Simulation summary

Q: What does PBEsol give for Bi1 In3 Se1 (P2₁/m, monoclinic)?
A: The lattice constant a is 6.789 Å, the unit cell dimension b is 4.427 Å, the lattice constant c is 10.09 Å, the mass per unit volume is 7.243 g/cm³, the avg. NN distance rNN is 2.856 Å and the angle between the a and c axes of the conventional cell is 107.0 °.

Task: estimate the r2SCAN+D3(BJ) result for gamma-InSe (R3m).
Answer: lattice constant a 4.023 Å and lattice constant c 25.29 Å
As measured, it has a = 4 Å (rhombohedral, X-ray diffraction).

Q: What does r²SCAN give for substitutional Si on the In site (site 2 of 3) in Al3 As1 In3 P5 (P1, triclinic) (1 in every 6 substituted)?
A: The lattice constant a is 4.004 Å, the unit cell dimension b is 6.998 Å, the lattice constant c is 10.55 Å, the ⟨dNN⟩ (dopant site, 4-fold coordination) is 2.356 Å and the relative change in volume per atom is -2.454 %.

Task: estimate the r²SCAN result for substitutional Ga on the Si site (next to 4 Si) in Ge1 Si2 (P6₃/mmc, hexagonal) (1 in every 24 substituted).
Answer: lattice constant a 3.876 Å, lattice constant c 19.34 Å, ⟨dNN⟩ (dopant site, 4-fold coordination) 2.402 Å and relative change in volume per atom 0.226 %

Task: estimate the r²SCAN result for Hf2 Mg2 Pt3 (R3m, rhombohedral).
Answer: lattice constant a 4.516 Å and lattice constant c 21.98 Å

Q: What does r²SCAN give for substitutional Mg on the Li site in Li2 Se4 Sn1 Sr1 (I4̄2m, tetragonal) (1 in every 8 substituted)?
A: The lattice constant a is 7.049 Å, the lattice constant c is 8.379 Å, the ⟨dNN⟩ (dopant site, 4-fold coordination) is 2.586 Å and the relative change in volume per atom is 1.221 %.

Q: What does r²SCAN give for As1 Hf1 Rh1 (P6̄2m, hexagonal)?
A: The lattice constant a is 6.667 Å, the lattice constant c is 3.808 Å, the mass per unit volume is 12.11 g/cm³, the avg. NN distance rNN is 2.579 Å and the minimum atomic pair distance r_min is 2.492 Å.

Task: estimate the r2SCAN+D3(BJ) result for Cd1 O3 Sn1 Zn1 (P2₁/m, monoclinic).
Answer: lattice constant a 5.036 Å, unit cell dimension b 4.321 Å and lattice constant c 7.507 Å

Task: estimate the r2SCAN+rVV10 result for F substituting for S (next to 1 Mo and 2 W) in WMoS2Se2 (Pmm2) (1 in 8).
Answer: lattice constant a 3.223 Å, unit cell dimension b 12.74 Å, lattice constant c 5.613 Å, ⟨dNN⟩ (dopant site, 3-fold coordination) 2.354 Å and relative change in volume per atom -0.674 %

Q: What does r²SCAN give for substitutional Se on the Cl site (4-fold site) in Cl3 Rb1 (R3̄m, rhombohedral) (1 in every 24 substituted)?
A: The lattice constant a is 5.409 Å, the lattice constant c is 21.16 Å, the mean dopant–nearest-neighbour distance is 2.137 Å and the relative change in volume per atom is 1.633 %.

Task: estimate the PBEsol result for substitutional Te on the Se site (next to 2 Cu and 3 Sc) in Cu1 Sc1 Se2 (P2/m, monoclinic) (1 in every 16 substituted).
Answer: lattice constant a 6.283 Å, unit cell dimension b 3.873 Å, lattice constant c 6.687 Å, ⟨dNN⟩ (dopant site, 5-fold coordination) 2.727 Å and relative change in volume per atom 1.626 %

Q: What does HSE06 give for Ag substituting for Au in RbKAu2S2 (Amm2) (12.5% Ag)?
A: The lattice constant a is 6.802 Å, the unit cell dimension b is 6.563 Å, the lattice constant c is 8.115 Å, the ⟨dNN⟩ (dopant site, 2-fold coordination) is 2.361 Å and the relative change in volume per atom is -0.882 %.

Q: What does r²SCAN give for Sr9CaSi6 (C2/m)?
A: The lattice constant a is 11.34 Å, the unit cell dimension b is 15.85 Å and the lattice constant c is 8.022 Å.

Task: estimate the r2SCAN+D3(BJ) result for Sb substituting for Te (site 1 of 2) in In4Te2SeS (R3m) (1 in 8) (remark: doubtful: the k-mesh, or the interpolation on it, may be too coarse).
Answer: lattice constant a 4.147 Å, lattice constant c 50.69 Å and ⟨dNN⟩ (dopant site, 3-fold coordination) 2.784 Å

Task: estimate the r²SCAN result for Ta substituting for W in WMo9 (P4/mmm) (1 in 4).
Answer: lattice constant a 3.157 Å, lattice constant c 15.75 Å, ⟨dNN⟩ (dopant site, 8-fold coordination) 2.752 Å and relative change in volume per atom 0.260 %

Q: What does r²SCAN give for Al1 Co3 Ti2 (Cmmm, orthorhombic)?
A: The lattice constant a is 4.150 Å, the unit cell dimension b is 12.44 Å, the lattice constant c is 2.952 Å, the mass per unit volume is 6.530 g/cm³, the avg. NN distance rNN is 2.527 Å and the minimum atomic pair distance r_min is 2.507 Å.

Task: estimate the r²SCAN result for substitutional Nb on the Hf site in Hf4 In1 Sn1 (P4/mcc, tetragonal) (1 in every 16 substituted).
Answer: lattice constant a 6.898 Å, lattice constant c 5.545 Å, ⟨dNN⟩ (dopant site, 5-fold coordination) 2.898 Å and relative change in volume per atom -0.875 %

Task: estimate the r²SCAN result for Ge substituting for Sn (next to 3 Se and 3 Te) in Pb5Sn2Se2Te5 (Cm) (1 in 6).
Answer: lattice constant a 7.792 Å, unit cell dimension b 4.499 Å and ⟨dNN⟩ (dopant site, 6-fold coordination) 3.088 Å

Task: estimate the r2SCAN+rVV10 result for substitutional Sb on the W site in Mo2 Te8 V1 W1 (P6̄m2, hexagonal) (1 in every 4 substituted).
Answer: lattice constant a 3.570 Å, lattice constant c 28.77 Å, ⟨dNN⟩ (dopant site, 6-fold coordination) 3.011 Å and relative change in volume per atom 2.676 %

Q: What does r²SCAN give for substitutional Ga on the Cd site in CdSiP₂ chalcopyrite (doped with 25% gallium)?
A: The lattice constant a is 5.687 Å, the lattice constant c is 10.27 Å, the ⟨dNN⟩ (dopant site, 4-fold coordination) is 2.428 Å and the relative change in volume per atom is -2.269 %.

Q: What does r²SCAN give for Al1 Mg1 Pt1 Rh1 (F4̄3m, cubic)?
A: The lattice constant a is 6.098 Å.

Q: What does r²SCAN give for substitutional Pb on the Na site in Ag1 Ba1 Na1 Se4 Sn1 (I4̄, tetragonal) (1 in every 4 substituted)?
A: The lattice constant a is 7.507 Å, the lattice constant c is 8.370 Å, the ⟨dNN⟩ (dopant site, 4-fold coordination) is 2.966 Å and the relative change in volume per atom is 0.853 %.

Q: What does r²SCAN give for Ge1 Ir3 (I4/mcm, tetragonal)?
A: The lattice constant a is 5.282 Å and the lattice constant c is 8.184 Å.

Q: What does PBEsol give for CsCl-type SmRh?
A: The lattice constant a is 3.417 Å, the mass per unit volume is 10.54 g/cm³, the avg. NN distance rNN is 2.960 Å and the average nearest-neighbor distance around Sm (CN = 8) is 2.960 Å.
Experiment gives it a = 3.464 Å (diffraction).

Q: What does r²SCAN give for substitutional Cd on the Ag site in Ag1 O2 Rb5 Te1 (P4/mmm, tetragonal) (1 in every 4 substituted)?
A: The lattice constant a is 5.678 Å, the lattice constant c is 9.657 Å, the ⟨dNN⟩ (dopant site, 2-fold coordination) is 1.995 Å and the relative change in volume per atom is 1.341 %.

Task: estimate the HSE06 result for Cl2 Li1 Rb1 (P4/nmm, tetragonal).
Answer: lattice constant a 4.784 Å, lattice constant c 9.267 Å, mass per unit volume 2.557 g/cm³, avg. NN distance rNN 2.625 Å and minimum atomic pair distance r_min 2.338 Å

Task: estimate the r²SCAN result for substitutional Zr on the Ti site (4-fold site) in C5 Ti8 (R3̄m, rhombohedral) (doped with 3.12% zirconium).
Answer: lattice constant a 6.146 Å, lattice constant c 14.92 Å, ⟨dNN⟩ (dopant site, 4-fold coordination) 2.247 Å and relative change in volume per atom 1.062 %

Task: estimate the r²SCAN result for FeIn2Se4 (I-42m).
Answer: lattice constant a 5.811 Å, lattice constant c 11.57 Å, mass per unit volume 5.109 g/cm³, avg. NN distance rNN 2.498 Å and minimum atomic pair distance r_min 2.454 Å

Task: estimate the r²SCAN result for Ga5 Hf1 Mg2 (P1̄, triclinic).
Answer: lattice constant a 4.008 Å, unit cell dimension b 4.008 Å and lattice constant c 9.067 Å

Task: estimate the r²SCAN result for As2 Co1 Rh1 (Pmn2₁, orthorhombic).
Answer: lattice constant a 3.540 Å, unit cell dimension b 5.487 Å, lattice constant c 5.963 Å, mass per unit volume 8.936 g/cm³, avg. NN distance rNN 2.372 Å and average nearest-neighbor distance around Co (CN = 10) 2.632 Å

Task: estimate the HSE06 result for Cs1 Cu1 Se1 (Cmcm, orthorhombic).
Answer: lattice constant a 5.521 Å, unit cell dimension b 15.61 Å, lattice constant c 5.268 Å, mass per unit volume 4.030 g/cm³, avg. NN distance rNN 2.743 Å and minimum atomic pair distance r_min 2.280 Å

Q: What does r²SCAN give for Sn substituting for As (site 1 of 2) in Ga4As3Sb (Pmm2) (1 in 12)?
A: The lattice constant a is 4.106 Å, the unit cell dimension b is 8.237 Å, the lattice constant c is 5.805 Å, the ⟨dNN⟩ (dopant site, 4-fold coordination) is 2.587 Å and the relative change in volume per atom is 1.478 %.